Calculated properties

monoclinic Ge8 Lu16 Pt7 (space group Pm)
functional: r²SCAN
remark: the magnetic order is undecided
largest atom-resolved magnetic moment: 0.05 Bohr magnetons
saturation magnetization: 0.01 T
magnitude of the spin polarisation of the Fermi-level density of states: 4 %

monoclinic Mo1 Rb1 S2 (space group P21/m)
functional: r2SCANh
largest atom-resolved magnetic moment: 2.03 Bohr magnetons
saturation magnetization: 0.00 T

B19 TiAu (space group Pmma)
functional: r²SCAN
largest atom-resolved magnetic moment: 0.97 Bohr magnetons
saturation magnetization: 0.00 T
magnitude of the spin polarisation of the Fermi-level density of states: 0.00 %
min(E_non-FM) − E_FM: -10 meV per magnetic atom
measured: ordered moment 0.15 μB (orthorhombic Pmma, for Ti, neutron diffraction)

paramelaconite (Cu4O3)
functional: r2SCAN+U+rVV10
largest atom-resolved magnetic moment: 0.64 Bohr magnetons
saturation magnetization: 0.00 T
min(E_non-FM) − E_FM: -19 meV per magnetic atom
measured: ordered moment 0.46 μB (single crystal, for Cu, single-crystal neutron diffraction)